Simulation summary

matlockite (PbFCl); DFT (PBEsol); length of lattice vector a: 4.068 Å; length of lattice vector c: 7.193 Å; calculated density: 7.299 g/cc; average nearest-neighbor distance: 2.702 Å [observed: a = 4.106, c = 7.23 Å (matlockite, 299 K, X-ray diffraction), density = 7.05 g/cm³ (matlockite)]
monoclinic NbTaLi2O6 (C2, #5), (001) biaxial strain, ε = -4.5%; DFT (PBE); length of lattice vector a: 4.872 Å; unit cell dimension b: 9.285 Å; length of lattice vector c: 5.154 Å; calculated density: 5.627 g/cc; average nearest-neighbor distance: 1.982 Å; shortest center-to-vertex distance in the Nb coordination polyhedron: 1.951 Å
trigonal Sn2Nb2S6TeSe (P3m1, #156); rVV10; length of lattice vector a: 3.638 Å; length of lattice vector c: 24.48 Å; calculated density: 4.865 g/cc; average nearest-neighbor distance: 2.600 Å
orthorhombic SnHfO4 (Cmmm, #65), (001) biaxial strain, ε = -1%; DFT (PBEsol); length of lattice vector a: 6.718 Å; unit cell dimension b: 6.766 Å; length of lattice vector c: 3.221 Å; calculated density: 8.193 g/cc; average nearest-neighbor distance: 2.061 Å; shortest center-to-vertex distance in the Hf coordination polyhedron: 2.074 Å
monoclinic Mo2W2SeTe7 (Pm, #6), (001) biaxial strain, ε = +2%; PBE+D3(BJ); length of lattice vector a: 6.408 Å; unit cell dimension b: 3.521 Å; length of lattice vector c: 13.07 Å; calculated density: 8.671 g/cc; average nearest-neighbor distance: 2.699 Å; shortest center-to-vertex distance in the W coordination polyhedron: 2.526 Å
trigonal NbLiO3; DFT (PBE); length of lattice vector a: 5.186 Å; length of lattice vector c: 14.00 Å; calculated density: 4.517 g/cc; average nearest-neighbor distance: 1.924 Å; shortest center-to-vertex distance in the O coordination polyhedron: 1.885 Å; largest O–ligand distance in the first coordination shell: 2.264 Å [observed: a = 5.147, c = 13.856 Å (298 K, stoichiometric composition, X-ray diffraction), density = 4.7 g/cm³ (point group 3m, single crystal)]
orthorhombic NiZrSi2 (Pmn2_1, #31), (001) biaxial strain, ε = +1.6%; DFT (PBE); length of lattice vector a: 3.939 Å; unit cell dimension b: 5.807 Å; length of lattice vector c: 5.163 Å; calculated density: 5.795 g/cc; average nearest-neighbor distance: 2.487 Å; shortest center-to-vertex distance in the Si coordination polyhedron: 2.401 Å
tetragonal FeNiAgF6 (P4_2nm, #102); PBE+U; length of lattice vector a: 5.011 Å; length of lattice vector c: 9.627 Å
CdZn3O4 (Cm), -1% biaxial strain in the (100) plane; DFT (PBEsol); length of lattice vector a: 22.45 Å; unit cell dimension b: 3.269 Å; length of lattice vector c: 5.739 Å; calculated density: 6.071 g/cc; average nearest-neighbor distance: 1.988 Å; shortest center-to-vertex distance in the Cd coordination polyhedron: 2.147 Å
RhCo3 (P-6m2); DFT (PBEsol); length of lattice vector a: 2.550 Å; length of lattice vector c: 8.029 Å; calculated density: 10.27 g/cc; average nearest-neighbor distance: 2.455 Å; shortest center-to-vertex distance in the Co coordination polyhedron: 2.423 Å; largest Co–ligand distance in the first coordination shell: 2.557 Å
rhombohedral Cu3TeS3Cl (R3m, #160); DFT (PBE); length of lattice vector a: 7.438 Å; length of lattice vector c: 10.33 Å; calculated density: 4.527 g/cc; average nearest-neighbor distance: 2.332 Å; shortest center-to-vertex distance in the Cl coordination polyhedron: 2.465 Å; largest Cl–ligand distance in the first coordination shell: 2.465 Å [observed: a = 7.35, c = 10.387 Å (diffraction)]
Ga6AlN3As4 (R3m); DFT (PBEsol); length of lattice vector a: 3.657 Å; length of lattice vector c: 63.62 Å; calculated density: 5.319 g/cc; average nearest-neighbor distance: 2.158 Å; shortest center-to-vertex distance in the N coordination polyhedron: 1.928 Å; largest N–ligand distance in the first coordination shell: 2.180 Å
hexagonal NbVC2 (P-6m2, #187), (0001) biaxial strain, ε = -4.5%; DFT (PBE); length of lattice vector a: 2.830 Å; length of lattice vector c: 5.642 Å; calculated density: 7.125 g/cc; average nearest-neighbor distance: 2.129 Å; shortest center-to-vertex distance in the V coordination polyhedron: 2.099 Å; largest V–ligand distance in the first coordination shell: 2.099 Å
Hg4SeTe3 (I-42m); DFT (r2SCAN); length of lattice vector a: 6.484 Å; length of lattice vector c: 12.95 Å; calculated density: 7.710 g/cc; average nearest-neighbor distance: 2.758 Å
cubic V4Li5O8 (F-43m, #216); DFT (PBE) (remark: not the ground state); length of lattice vector a: 8.431 Å; calculated density: 4.062 g/cc; average nearest-neighbor distance: 1.978 Å
CaRh2O4 (Fd-3m), +4.5% uniaxial strain along [111]; DFT (PBE); length of lattice vector a: 9.026 Å; calculated density: 5.611 g/cc; average nearest-neighbor distance: 2.114 Å; shortest center-to-vertex distance in the Rh coordination polyhedron: 2.086 Å; largest Rh–ligand distance in the first coordination shell: 2.112 Å; average strain perpendicular to the loading direction: -1.484 %
cubic AlCuCoRu (F-43m, #216); DFT (PBEsol); length of lattice vector a: 5.786 Å; calculated density: 8.592 g/cc; average nearest-neighbor distance: 2.505 Å
anatase TiO2 (I4_1/amd, #141); DFT (PBE); length of lattice vector a: 3.803 Å; length of lattice vector c: 9.712 Å; calculated density: 3.777 g/cc; average nearest-neighbor distance: 1.948 Å; shortest center-to-vertex distance in the Ti coordination polyhedron: 1.948 Å; largest Ti–ligand distance in the first coordination shell: 2.005 Å [observed: a = 3.784, c = 9.507 Å (anatase), density = 3.9 g/cm³ (anatase, theoretical density)]
monoclinic Al4AsPSb2 (Pm, #6); DFT (PBE); length of lattice vector a: 5.889 Å; unit cell dimension b: 4.186 Å; length of lattice vector c: 8.400 Å; calculated density: 3.667 g/cc; average nearest-neighbor distance: 2.490 Å; conventional unit-cell parameter β: 90.02 deg
NbN (Fm-3m); DFT (PBEsol); length of lattice vector a: 4.378 Å; calculated density: 8.460 g/cc; average nearest-neighbor distance: 2.189 Å; shortest center-to-vertex distance in the Nb coordination polyhedron: 2.189 Å; largest Nb–ligand distance in the first coordination shell: 2.189 Å [observed: a = 4.37 Å (NaCl type), density = 8.47 g/cm³ (cubic, 298 K)]
NaCl-type ScSb; DFT (PBEsol); length of lattice vector a: 5.809 Å; calculated density: 5.650 g/cc; average nearest-neighbor distance: 2.904 Å [observed: a = 5.86 Å (rock-salt)]
GaAl (Cmmm); DFT (PBEsol); length of lattice vector a: 8.103 Å; unit cell dimension b: 11.51 Å; length of lattice vector c: 2.906 Å; calculated density: 4.738 g/cc; average nearest-neighbor distance: 2.857 Å; shortest distance between gallium and a neighbouring atom: 2.839 Å
orthorhombic Ni3Ba2NaO6 (Fmmm, #69); PBE+U; length of lattice vector a: 8.338 Å; unit cell dimension b: 11.29 Å; length of lattice vector c: 14.54 Å [observed: a = 8.31, b = 11.22, c = 14.397 Å (diffraction, on the paper's own axes)]
WMoSi4 (Cmme); DFT (r2SCAN); length of lattice vector a: 4.538 Å; unit cell dimension b: 7.811 Å; length of lattice vector c: 9.078 Å; calculated density: 8.094 g/cc; average nearest-neighbor distance: 2.585 Å
triclinic SnGeSi2O8 (P1, #1); DFT (r2SCAN); length of lattice vector a: 5.125 Å; unit cell dimension b: 5.201 Å; length of lattice vector c: 9.077 Å; calculated density: 3.115 g/cc; average nearest-neighbor distance: 1.685 Å; shortest center-to-vertex distance in the Ge coordination polyhedron: 1.740 Å
Ti2SiGe (Pmma), +1.5% biaxial strain in the (100) plane; DFT (PBEsol); length of lattice vector a: 6.366 Å; unit cell dimension b: 3.543 Å; length of lattice vector c: 6.095 Å; calculated density: 4.745 g/cc; average nearest-neighbor distance: 2.585 Å; shortest center-to-vertex distance in the Ge coordination polyhedron: 2.586 Å
BiNiO3 (R3c); DFT (PBEsol); length of lattice vector a: 5.425 Å; length of lattice vector c: 13.06 Å; calculated density: 9.445 g/cc; average nearest-neighbor distance: 2.022 Å; shortest center-to-vertex distance in the Bi coordination polyhedron: 2.369 Å; largest Bi–ligand distance in the first coordination shell: 2.389 Å
cubic TiFe2O4 (Fd-3m, #227); DFT (PBEsol); length of lattice vector a: 8.402 Å; calculated density: 5.008 g/cc; average nearest-neighbor distance: 1.911 Å [observed: a = 8.53 Å (ulvospinel), density = 4.771 g/cm³ (ulvöspinel, calculated from X-ray cell)]
monoclinic PtPd2Li2SN8 (C2/m, #12); DFT (PBE); length of lattice vector a: 10.10 Å; unit cell dimension b: 6.136 Å; length of lattice vector c: 5.871 Å; calculated density: 6.136 g/cc; average nearest-neighbor distance: 1.898 Å; conventional unit-cell parameter β: 122.7 deg
trigonal Si3C2Sn (P3m1, #156), 4 GPa; rev-vdW-DF2; length of lattice vector a: 3.051 Å; length of lattice vector c: 10.62 Å; calculated density: 4.403 g/cc; average nearest-neighbor distance: 2.011 Å; shortest center-to-vertex distance in the C coordination polyhedron: 1.868 Å; largest C–ligand distance in the first coordination shell: 1.897 Å
rock-salt AlN; DFT (r2SCAN); length of lattice vector a: 4.045 Å; calculated density: 4.114 g/cc; average nearest-neighbor distance: 2.022 Å; shortest center-to-vertex distance in the N coordination polyhedron: 2.022 Å; largest N–ligand distance in the first coordination shell: 2.022 Å [observed: a = 4.04 Å (rocksalt); AlN (P63mc): density = 3.3 g/cm³ (ceramic, 99% purity)]
tetragonal ZnLaAsO (P4/nmm, #129), 4 GPa; DFT (PBEsol); length of lattice vector a: 4.011 Å; length of lattice vector c: 8.702 Å; calculated density: 7.002 g/cc; average nearest-neighbor distance: 2.435 Å; Zn-site bond length averaged over the 4 nearest neighbours: 2.526 Å [observed: ZnLaAsO (P4/nmm) at ambient pressure: a = 4.095, c = 9.068 Å (powder)]